* C₂ClNO (space group P1̄), P = 1.5 GPa: PET-OMAD-S+D3(BJ) (machine-learned potential) average volume per atom 14.6 Å3/atom
* LuSF (space group P4/nmm): HSE06 average volume per atom 15.5 Å3/atom; vs lab value: LuSF (R-3m): volume = 18.72 Å³/atom (diffraction)
* K2OsO2Br4 (space group I4/mmm): PBEsol average volume per atom 26.7 Å3/atom
* K2PtS2 (space group Cmc21): vdW-DF3-opt1 average volume per atom 24.0 Å3/atom; vs lab value: K2PtS2 (Immm): volume = 23.82 Å³/atom (diffraction)
* Cd4SSeTe2 (space group R3m), +1% biaxial strain in the (0001) plane: PET-MAD-S 1.6 (machine-learned potential) average volume per atom 31.3 Å3/atom
* Te (space group R-3), at 1 GPa: r²SCANh average volume per atom 35.0 Å3/atom; vs lab value: Te (P3121) at ambient pressure: volume = 33.99 Å³/atom (diffraction)
* K4ZnSb2 (space group R-3m): vdW-DF2 average volume per atom 45.1 Å3/atom
* SnSi2 (space group P3m1), +1.2% biaxial strain in the (0001) plane: PBEsol average volume per atom 24.9 Å3/atom
* WGeSi (space group P6̄2m): PBEsol average volume per atom 15.1 Å3/atom
* Co4Ti3Ni (space group Im-3m): PBEsol average volume per atom 11.8 Å3/atom
* Ti₃SnC (space group Pm3̄m): HSE06 average volume per atom 14.9 Å3/atom
* Hf3ZrGe4Sb4 (space group I4mm), at 1 GPa: PBEsol average volume per atom 20.1 Å3/atom
* ZrIrPtZn (space group I-4m2): PBEsol average volume per atom 15.6 Å3/atom
* Y₇ScO₄ (space group C2): PBEsol average volume per atom 18.9 Å3/atom
* LiScNiSi (space group F-43m): Hartree-Fock average volume per atom 14.2 Å3/atom
* 1T-VSe₂: r²SCAN+rVV10 average volume per atom 20.5 Å3/atom
* BaYF₅ (space group P4/mmm): SevenNet-l3i5 (machine-learned potential) average volume per atom 14.8 Å3/atom
* CsInCdBr₆ (space group P312): r²SCAN average volume per atom 39.7 Å3/atom
* Ti₆N (space group P3̄1m), +0.5% biaxial strain parallel to (0001): HSE06 average volume per atom 15.3 Å3/atom
* Mg2Cd3Te5 (space group R3m): r²SCAN average volume per atom 34.7 Å3/atom
* SnGeBi₂Se₅ (space group R3m): optB86b-vdW average volume per atom 27.8 Å3/atom
* V₄CoAg (space group P4/mmm): PBEsol average volume per atom 13.1 Å3/atom
* alpha-AuO₂F₆, P = 1 GPa: HSE06+D3(BJ) average volume per atom 13.1 Å3/atom; vs lab value: AuO2F6 (P-1) at ambient pressure: volume = 13.27 Å³/atom (diffraction)
* CdSnAsSb (space group I212121): r²SCAN average volume per atom 31.6 Å3/atom